Calculated properties

Formula, Space group, Functional, Remark, Result, expt.
NiO (100) (Fm-3m)/Ba2PbO4 (001) (I4/mmm), -, r2SCAN+rVV10 with HSE06 band edges, -, VBO (film − the substrate) 0.576 eV; CBO (film − the substrate) 2.79 eV, -
AgMg(110) on TiN(110) (rock salt structure), -, r2SCAN+rVV10, -, separation work 2.58 J m-2; interfacial work of adhesion (bounded above by 2γ of the metal) 2.18 J m-2; Young–Dupré contact angle 0 degrees; film–substrate separation 1.94 Å, -
TaP (101) (I41md) grown on Ca3GeO (110) (Imma), -, r2SCAN+rVV10, -, shortest interatomic distance across the interface 2.31 Å; potential step due to the interface dipole 1.46 eV, -
CuBS2 (101) (I-42d) grown on HfO2 (010) (Pbca), -, r2SCAN+rVV10, -, ideal work of separation (W_sep) 1.39 J m-2; shortest interatomic distance across the interface 1.94 Å; potential step due to the interface dipole 0.0531 eV, -
TiS3 (001) (P21/m)/PbTe (100) (Fm-3m), -, r2SCAN+rVV10 with HSE06 band edges, -, VBO (film − the substrate) -0.603 eV; CBO (film − the substrate) 0.0984 eV, -
Al (100) (Fm-3m) grown on MgPd (100) (Pm-3m), -, r2SCAN+rVV10, -, ideal work of separation (W_sep) 3.48 J m-2; shortest interatomic distance across the interface 2.36 Å; Φ(film) − Φ(substrate) -0.221 eV, -
TmTl (110) (Pm-3m)/InNbO4 (110) (P2/c) stack, -, r2SCAN+rVV10 with HSE06 band edges, this method failed a lab check: a barrier's change between two metals on one substrate; 4f levels left out, Schottky barrier Φn 0.682 eV; Schottky barrier Φp 4.19 eV, -
Yb3Si5 (10-10) (P-62m)/La2O2S (0001) (P-3m1) stack, -, r2SCAN+rVV10 with HSE06 band edges, this method failed a lab check: a barrier's change between two metals on one substrate, Schottky barrier Φn 1.22 eV; Schottky barrier Φp 2.86 eV, -
"Pn-3m Cu2O(110) on P63/mmc CaIn2P2(10-12), fit 2", -, r2SCAN+rVV10, -, ideal work of separation (W_sep) 1.87 J m-2; shortest interatomic distance across the interface 2.13 Å; potential step due to the interface dipole -0.769 eV, -
"Mg4Ta2O9 (0001) (P-3c1) grown on CdTe (111)A (F-43m), fit 2", -, r2SCAN+rVV10, -, ideal work of separation (W_sep) 0.598 J m-2; shortest interatomic distance across the interface 2.53 Å; potential step due to the interface dipole -1.06 eV, -
R-3m BaNiF6(11-20) on I-42d CuGaS2(101), -, r2SCAN+rVV10, -, ideal work of separation (W_sep) 0.782 J m-2; shortest interatomic distance across the interface 1.79 Å; potential step due to the interface dipole 1.57 eV, -
Be (0001) (P63/mmc) grown on HfTe2 (0001) (P-3m1), -, r2SCAN+rVV10, -, ideal work of separation (W_sep) 0.344 J m-2; shortest interatomic distance across the interface 2.95 Å; Φ(film) − Φ(substrate) 0.569 eV, -
Pt3In on amorphous Al2O3, -, r2SCAN meta-GGA, a learned potential made the glass; this method failed a lab check: effective work function on HfO₂, effective workfunction Φ_eff 4.88 eV, -
HfN (100) (Fm-3m) grown on AlGaAs2 (112) (P-4m2) [zincblende (110)], -, r2SCAN+rVV10, this method failed a lab check: work of separation, ideal work of separation (W_sep) 1.59 J m-2, -
HfGeO4 (001) (I41/a) grown on AgCd2GaS4 (100) (Pmn21), -, r2SCAN+rVV10, -, ideal work of separation (W_sep) 0.509 J m-2; shortest interatomic distance across the interface 1.97 Å; potential step due to the interface dipole 0.0641 eV, -
LaYO3 (001) (Pnma) grown on TmNiSb (110) (F-43m), -, r2SCAN+rVV10, -, ideal work of separation (W_sep) 2.07 J m-2; shortest interatomic distance across the interface 2.07 Å; potential step due to the interface dipole -1.18 eV, -
"BP (100) (F-43m) grown on CuInTe2 (001) (I-42d), fit 2", -, r2SCAN+rVV10, -, ideal work of separation (W_sep) 1.82 J m-2; shortest interatomic distance across the interface 2.21 Å; potential step due to the interface dipole 0.186 eV, -
Co2FeAl (110) (Fm-3m) grown on MgPd (110) (Pm-3m), -, r2SCAN+rVV10, -, ideal work of separation (W_sep) 3.10 J m-2; shortest interatomic distance across the interface 2.54 Å; Φ(film) − Φ(substrate) 0.686 eV, -
orthorhombic ScLaO3, Pnma, an optimally tuned hybrid with spin-orbit coupling, -, computed E_gap 6.4 eV, band gap 6.0 eV (onset of optical conductivity)
BaTiF6 (11-20) (R-3m) grown on HfS2 (0001) (P-3m1), -, r2SCAN+rVV10, -, ideal work of separation (W_sep) 0.201 J m-2; shortest interatomic distance across the interface 2.90 Å; potential step due to the interface dipole 0.0638 eV, -
"Cu (111) (Fm-3m) grown on SrN6 (001) (Fddd), fit 4", -, r2SCAN+rVV10, this method failed a lab check: work of separation, ideal work of separation (W_sep) 0.406 J m-2, -
SnSr/a-HfO2, -, r2SCAN meta-GGA, a learned potential made the glass; this method failed a lab check: effective work function on HfO₂, effective workfunction Φ_eff 3.23 eV, -
Al0.125Ga0.875N/AlN on AlN(0001), -, HSE06 + SOC, this method failed a lab check: barrier for holes, VBO (first layer − the second layer) 0.778 eV, -
AlSb (110) (F-43m) grown on Mg2NF (001) (I41/amd), -, r2SCAN+rVV10, -, ideal work of separation (W_sep) 0.946 J m-2; shortest interatomic distance across the interface 1.92 Å; potential step due to the interface dipole 1.77 eV, -
1L-SnSb2Te4/1L-phosphorene, -, r2SCAN+rVV10 with HSE06 band edges, this method failed a lab check: barrier for holes, VBO (bottom layer − the top layer) -0.336 eV, -
Mo (110) (Im-3m) grown on MgF2 (100) (P42/mnm), -, r2SCAN+rVV10, this method failed a lab check: work of separation, ideal work of separation (W_sep) 0.884 J m-2, -
Cr (100) (Im-3m) grown on Cu2CdSnTe4 (001) (I-42m), -, r2SCAN+rVV10, this method failed a lab check: work of separation, ideal work of separation (W_sep) 1.95 J m-2, -
SrMg2Sb2 (10-11) (P-3m1) grown on BeO (11-20) (P63mc), -, r2SCAN+rVV10, -, ideal work of separation (W_sep) 0.348 J m-2; shortest interatomic distance across the interface 2.21 Å; potential step due to the interface dipole 0.502 eV, -
PdW/a-ZrO2, -, r2SCAN meta-GGA, a learned potential made the glass; this method failed a lab check: effective work function on HfO₂, effective workfunction Φ_eff 4.26 eV, -
Ta5Si3 (110) (I4/mcm) grown on RbLaSe2 (10-11) (R-3m), -, r2SCAN+rVV10, -, shortest interatomic distance across the interface 2.63 Å; potential step due to the interface dipole 2.00 eV, -
Al5CuZr2, Pbam, r2SCAN meta-GGA, -, work of adhesion at the interface with Mg(0001) calculated with the r2SCAN functional 1.87 J m-2, -
quartz-structured GeO2 (0001)/Pb (111) interface, -, r2SCAN+rVV10 with HSE06 band edges, -, Schottky barrier Φn 0.218 eV, -